Sc2(SeO3)3·3H2O (R3c): calculated and measured properties

Volume. Calculations give 12.2 Å³/atom with r2SCAN. In the lab it is 12.14 Å³/atom (diffraction).